DFT results

In the lab, Cr5B3 (I4/mcm) shows a = 5.46 Å (Cr5B3 type). We ran r2SCAN+D4 on chromium boride (Cr5B3) (I4/mcm) and found that its unit-cell edge length a is 5.395 angstrom and its lattice constant c is 9.832 angstrom. In the lab, NiSi (Pnma) shows a = 5.178, b = 3.331 Å (orthorhombic Pnma, Pnma setting, powder XRD, on the paper's own axes). When MnP-type NiSi (Pnma) is calculated with DFT (PBEsol), the unit-cell edge length a is 5.099 angstrom, the lattice constant b is 3.359 angstrom and the lattice constant c is 5.513 angstrom. In experiments on ZnGa2O4 (Fd-3m), a = 8.34 Å (H1_1 (spinel type), diffraction). We ran r2SCAN+D4 on spinel ZnGa2O4 and found that its unit-cell edge length a is 8.304 angstrom. Measurements on Sb2Te2Se (R-3m) find a = 4.178, c = 29.896 Å (rhombohedral tetradymite, 300 K, hexagonal setting, powder XRD). When tetradymite-type Sb2Te2Se (R-3m) is calculated with revPBE+D3, the unit-cell edge length a is 4.155 angstrom and the lattice constant c is 29.018 angstrom.